DFT results

In the lab, MgMoO4 (C2/m) shows a volume of 13.23 Å³/atom (293 K, diffraction). We ran r2SCAN+rVV10 on β-MgMoO4 (C2/m) and found that its volume is 13.2 Å³ per atom. We ran DFT-r2SCAN on HoThSbO2 (I4mm) (remark: 4f levels left out) and found that its calculated least direct gap is 1.10 eV. We ran DFT-r2SCAN on Li5Sr4Mg11P4 (P4/nmm) and found that its share of sunlight that a flat surface absorbs is 27 %, its plasmonic quality −ε1/ε2 at 532 nm is 1.51, its reflectance at 532 nm is 68 %, its transmittance of daylight through a film 10 nm thick is 55 %, its contrast of the reflectance between polarisations at 532 nm is 4 points and its ratio of the second-greatest to the greatest of the three principal plasma energies is 1. We ran DFT-HSE06 on Cs2MgH4 (I4/mmm) and found that its calculated band gap is 4.06 eV. We ran DFT-r2SCAN on RbCuTeO3 (P21/m) and found that its calculated least direct gap is 2.67 eV. Experimentally, ThOS (P4/nmm) has a volume of 17.66 Å³/atom (diffraction). We ran r2SCAN+rVV10 on ThOS (P4/nmm) and found that its volume is 17.7 Å³ per atom. When CsLaS2 (R-3m) (window: 120 400) is calculated with DFT-r2SCAN, the strongest Raman line between 120 and 400 cm⁻¹ is 185 cm⁻¹, the scattering efficiency of the strongest Raman line between 120 and 400 cm⁻¹ is 280.7 10⁻⁹ per cm and steradian, the scattering efficiency of all the Raman lines between 120 and 400 cm⁻¹, longitudinal ones aside is 317.3 10⁻⁹ per cm and steradian, the share of the strongest Raman line between 120 and 400 cm⁻¹ in the spectrum's area is 88 % and the highest vibration at Γ, without the longitudinal shift is 243 cm⁻¹. When Lu3N2 (R-3m) is calculated with DFT-r2SCAN, the energy of formation is -1.59 eV per atom. We ran r2SCAN+rVV10 on WMoO6 (Pc) and found that its lowest optical vibration is 70 cm⁻¹ and its highest vibration at Γ, with the longitudinal shift is 1042 cm⁻¹. We ran r2SCAN+rVV10 on Si10N13 (P-6) and found that its volume is 10.1 Å³ per atom. When AgNbO3 (R3c) is calculated with DFT-r2SCAN, the mean electron mass is 1.30 electron masses. We ran DFT-r2SCAN on Ca2InN (Cmcm) and found that its net moment is 0.00 μB per atom. When sulvanite-type Cu3TaSe4 is calculated with DFT-HSE06, the net moment is 0.00 μB per atom. In experiments on Cs2SnBr6 (Fm-3m), the highest zone-centre phonon is 222 cm⁻¹ (298 K, nu3 (t1u) mode). We ran r2SCAN+rVV10 on vacancy-ordered double perovskite Cs2SnBr6 (Fm-3m) (remark: without LO-TO splitting) and found that its top optical phonon is 211 cm⁻¹. Experimentally, YCu2In (Fm-3m) has a volume of 17.98 Å³/atom (diffraction). We ran DFT-r2SCAN on L21 YCu2In and found that its volume is 17.9 Å³ per atom. We ran r2SCAN+D4 on PSCl (Cmce) and found that its volume is 28.6 Å³ per atom.